Calculated properties

Calculations on HfZrO4 (P-4m2) with HSE yield a calculated minimum direct band gap of 6.03 eV and a calculated E_g (with SOC) of 5.95 eV.
With r²SCAN, we obtain for the (10-14) surface of Pd3B2 (R-3c) a work function of 4.60 eV.
With r²SCAN, we obtain for the (01-12) surface of Co2AgTe (P-3m1) (remark: perhaps lowered by a distortion) an E_surf of 0.25 J/m².
With r²SCAN, we obtain for tetragonal AlNiCu2 (110) (P4mm) (spin polarisation off) a work function of 4.82 eV.
Calculations on tetragonal MnMo2Si2 (P4/mbm) with r²SCAN yield a magnetic moment of 0.00 μB/atom.
With r²SCAN, we obtain for rhombohedral Al3MoSc2 (12-32) (R-3m) an E_surf of 1.86 J/m².
With r²SCAN, we obtain for hexagonal Bi7Rb3O9Se3 (P6_3) a B_0 of 20 GPa.
Calculations on Ag4SnGe3P4H12I8Br4 (P1) with HSEsol yield a magnetic moment of 0.00 μB/atom.
With r2SCAN+rVV10, we obtain for Ge4Se7F2 (C2) an atomic volume of 25.3 Å³ per atom.
Calculations on rhombohedral Ga3Sc12SbO24 (R3) with HSE yield a calculated bandgap energy of 3.84 eV.
With r²SCAN, we obtain for the (0001) surface of Hf2Zr2Hg2C3 (P-3m1) an E_surf of 0.90 J/m².
Calculations on orthorhombic Ba2Li2AsP (Pmmn) with HSE yield an atomic volume of 26.3 Å³ per atom.
With r²SCAN, we obtain for orthorhombic MoTaB2 (015) (Amm2) an E_surf of 3.31 J/m².
With r2SCAN, harmonic, we obtain for Ca6Cu6BiSbP4 (Amm2) a lowest Γ-point optical phonon frequency (r2SCAN, negative if imaginary) of 59 cm⁻¹, a frequency of the top phonon branch at Γ at the r2SCAN level, ignoring LO-TO splitting of 338 cm⁻¹, a minimum r2SCAN phonon frequency at cell-doubling zone-boundary points (negative if imaginary) of 49 cm⁻¹, a frequency of the leading phonon instability in r²SCAN (negative, 0 if no mode is unstable) of 0 cm⁻¹, an ω_max (r2SCAN) of 339 cm⁻¹ and a r2SCAN phonon frequency averaged over all modes of 169 cm⁻¹.
With r2SCAN+rVV10, we obtain for Th9O10Te8 (I4/mmm) a magnetic moment of 0.00 μB/atom.
With r²SCAN, we obtain for hexagonal AuBa4AsS3 (P6_3/mmc) a mass density of 5.41 g cm⁻³, a formation energy with respect to competing phases of 2 meV/atom, a cohesive energy of 4.56 eV atom⁻¹ and an electronic DOS g(E_F) of 0.01 per eV per atom.
With r²SCAN, we obtain for tetragonal AlGaHf2 (P4/mmm) a mass density of 10.29 g cm⁻³, a formation energy with respect to competing phases of 133 meV/atom, a cohesive energy of 5.20 eV atom⁻¹ and an electronic DOS g(E_F) of 0.60 per eV per atom.
Calculations on Ba2NiPtO6 (P21/m) with r2SCAN+U yield a magnetic moment of 0.00 μB/atom.
With HSE, we obtain for orthorhombic Sn2AlCu2Li4BS10 (P222_1) a mass density of 3.20 g cm⁻³ and a formation energy with respect to competing phases of 39 meV/atom.
Calculations on Sr12Ga4Al10O32Te (I-4) with r²SCAN yield a mass density of 3.86 g cm⁻³, a formation energy with respect to competing phases of 14 meV/atom and a cohesive energy of 5.78 eV atom⁻¹.
Calculations on orthorhombic NbBiO4 (Cmc2_1) with r²SCAN yield an atomic volume of 13.9 Å³ per atom. Experimentally, NbBiO4 (P-1) has a volume of 13.55 Å³/atom (diffraction).
With r²SCAN, we obtain for monoclinic Ir2Ba7O13 (C2) a highest magnetic moment on any atom of 1.13 μ_B, a magnetization of 0.00 T and a FM stabilisation energy against the most favourable competing order of -23 meV per magnetic atom.
Calculations on inverse spinel Fe2CuO4 (Imma) with r²SCAN yield a mass density of 5.42 g cm⁻³, a formation energy with respect to competing phases of 28 meV/atom and a cohesive energy of 4.91 eV atom⁻¹. As measured, Fe2CuO4 (tetragonal spinel, I41/amd) has a density of 5.35 g/cm³ (X-ray density).
With r²SCAN, we obtain for the (100) surface of LaNiZn (C2/m) (no spin) an E_surf of 0.74 J/m².